VNbO4 (space group Pmma), -3% uniaxial strain along [010]
functional: LDA
density of states within about 0.4 eV of the Fermi level: 0.465 states/eV per atom
spin polarisation near the Fermi level: 40.54 %
largest spin moment on one atom: 1.392 μB

γ-P3N5, -2.4% biaxial strain parallel to (001)
functional: PBEsol
lattice constant a: 2.555 Å
lattice constant b: 12.60 Å
lattice constant c: 4.444 Å
density: 3.781 g/cm³
mean distance to the nearest neighbour: 1.663 Å
shortest distance from N to its first shell of neighbours: 1.572 Å
experimental value: P3N5 (Imm2): a = 2.613 Å (powder XRD, on the paper's own axes); unstrained P3N5 (γ, Imm2): density 3.65 g/cm³

SnO2, sheet
functional: rev-vdW-DF2
remark: without LO-TO splitting
highest zone-center phonon frequency: 518 cm⁻¹

LaLuO3 (space group P3m1, trigonal)
functional: rSCAN
hole mass (harmonic mean over directions): 1.226 m_e